DFT results

TaCrN2 [P3m1]
functional: DFT (PBEsol)
total magnetic moment per atom: 0.30 μB/atom

B31 NiSi (001) surface, 14.1 Å thick layer
functional: DFT (PBE)
density of states N(E) averaged over approximately EF ± 0.2 eV: 0.421 states/eV per atom

Na2S [Pnma], (010) surface, 4.3 Å film
functional: DFT (PBEsol)
E_vac − E_VBM: 3.22 eV

Mo2S3Se [P2_1/m]
functional: HSE06@PBE
calculated bandgap energy: 1.29 eV
observed: Mo2S3Se (alloy, P63/mmc): optical gap 1.79 eV (1 layer, photoluminescence)